[HSE06@PBE] alpha-cristobalite O2Si [P4_12_12]: calculated minimum direct energy gap = 7.409 eV [experiment: O2Si (P42/mnm): optical gap = 8.75 eV (single crystal, 290 K, optical absorption threshold)]